Task: estimate the DFT-r2SCAN result for MgCaB4 in #191.
Answer: volume 10.8 Å3/atom

Q: What does DFT-r2SCAN give for AlRhLaSi in #63?
A: The ρ_calc is 6.15 g/cc, the crystal binding energy relative to isolated atoms is 5.34 eV per atom and the DOS at EF is 0.587 per eV per atom.

Task: estimate the r2SCAN, for one domain at 0 K result for cesium bromate in #160.
Answer: absolute c-axis piezoelectric strain coefficient d33 10.3 pC/N

Q: What does DFT-r2SCAN give for Zr3AsSe3 in #156 (remark: the magnetic order is undecided)?
A: The largest atomic magnetic moment is 0.18 μ_B, the μ0M is 0.00 T, the modulus of the electron spin polarization P(EF) is 0.0 % and the E(lowest non-FM order) − E(FM) is -1 meV per magnetic atom.

When ThAs2 (P4/nmm) is measured, the volume is 23.86 Å³/atom (diffraction).
Task: estimate the r2SCAN+rVV10 result for thorium diarsenide in #62.
Answer: volume 24.0 Å3/atom

Q: What does r2SCAN, for the best-conducting or the mean polarisation give for In3Ca in #221 (wavelength: 532, thickness: 10)?
A: The lowest plasmon energy (best-conducting or mean polarization) is 11.54 eV.

Task: estimate the PET-MAD, harmonic, on a structure that the potential relaxed and DFT didn't result for Zn3Ag2Y in #191 (element: Y).
Answer: lowest zone-center optical phonon frequency (MLIP, imaginary shown as negative) 42 cm⁻¹, maximum phonon frequency at Γ from a machine-learned interatomic potential (no NAC) 226 cm⁻¹, lowest phonon frequency at cell-doubling wavevectors from a machine-learning potential (negative if imaginary) 41 cm⁻¹, most negative phonon frequency (MLIP, 0 if no imaginary modes) 0 cm⁻¹, maximum phonon frequency (machine-learning potential) 242 cm⁻¹ and first moment of the normalised phonon DOS from a machine-learned potential 121 cm⁻¹

Q: What does DFT-r2SCAN give for ZrHSe in #166?
A: The magnetic moment per atom is 0.00 μB per atom.

Task: estimate the DFT-r2SCAN result for HoB2C2 in #127.
Answer: E_form -0.53 eV per atom

Task: estimate the r2SCAN+rVV10 with independent particles and HSE06's gap, where absorption reaches 1 per μm result for NbS2Cl2 in #12 (remark: 0.48 eV above the gap).
Answer: photon energy at α = 1 × 10⁴ cm⁻¹ 2.88 eV

Task: estimate the G0W0 from r2SCAN (with r2SCAN's spin-orbit coupling added) result for lead metavanadate in #12.
Answer: calculated lowest direct G₀W₀ quasiparticle gap including SOC 3.47 eV and calculated difference between the direct and fundamental band gaps (G0W0+SOC) 0.26 eV

Task: estimate the DFT-HSE06 result for Cs3VO4 in Imm2.
Answer: calculated bandgap energy 5.23 eV

Q: What does DFT-r2SCAN give for ZnAcPO in #129?
A: The volume is 19.4 Å3/atom.

Task: estimate the r2SCAN+rVV10 result for PbSn(CN2)2 in Pmc21.
Answer: calculated bandgap energy 1.66 eV

Task: estimate the DFT-r2SCAN result for SnRh2Li in #194.
Answer: calculated bandgap energy 0.00 eV

Q: What does DFT-HSE06 give for ZnAc2O4 in #139?
A: The calculated smallest direct gap is 4.32 eV.

Q: What does DFT-r2SCAN give for CuLu2NaO4 in #164?
A: The volume is 13.7 Å3/atom.

Task: estimate the r2SCAN+rVV10 result for SnInSe in #166.
Answer: volume 31.6 Å3/atom

Q: What does DFT-r2SCAN give for zinc cyanamide in #122?
A: The CBM effective mass is 0.79 m_0.

Q: What does DFT-HSE06 give for strontium chromite in #123?
A: The calculated bandgap energy is 2.01 eV.

Task: estimate the DFT (LDA) result for SnTh2ON in #119.
Answer: calculated bandgap energy 0.00 eV

Q: What does DFT-r2SCAN give for Tl3Sr in #139?
A: The E_form is -0.29 eV per atom.

Q: What does DFT-r2SCAN give for AgLiF4 in #55?
A: The magnetic moment per atom is 0.00 μB per atom.

Q: What does optB86b-vdW give for Ge2Sb2TeSe2S2 in #164?
A: The volume is 24.9 Å3/atom.

In the lab, InP (F-43m) shows a density of 4810 kg/m³, or 4.81 g/cm³ (zincblende, 298 K) and a cohesive energy of 3.48 eV per atom.
Q: What does r2SCAN+rVV10 give for ZB indium(III) phosphide?
A: The ρ_calc is 4.75 g/cc, the formation energy with respect to competing phases is -251 meV per atom and the crystal binding energy relative to isolated atoms is 3.45 eV per atom.

Q: What does anisotropic Eliashberg theory in PBEsol give for GaPtNi4As in #123?
A: The superconducting transition temperature from anisotropic Eliashberg theory is 0.0 K.

Task: estimate the DFT-r2SCAN result for In3ZrY4 in #162.
Answer: volume 28.0 Å3/atom

Q: What does DFT-r2SCAN give for cubic rubidium magnesium hydride?
A: The calculated bandgap energy is 2.89 eV.

Q: What does DFT-r2SCAN give for Pd4Na7As in #156?
A: The volume is 24.9 Å3/atom.

Task: estimate the DFT-r2SCAN result for MoPtSi in Pnma.
Answer: volume 14.4 Å3/atom

Measurements on RuSbTe (P21/c) find a band gap of 0.5 eV (thermal gap, from data above 500 K, resistivity vs temperature) and a band gap of 0.5 eV.
Task: estimate the DFT-HSE06 result for arsenopyrite-type RuSbTe in P21/c.
Answer: calculated smallest direct gap 1.27 eV and calculated band gap including spin-orbit coupling 1.09 eV

Q: What does DFT-PBEsol give for ZrRuB3 in Cmcm?
A: The E_form is -0.74 eV per atom.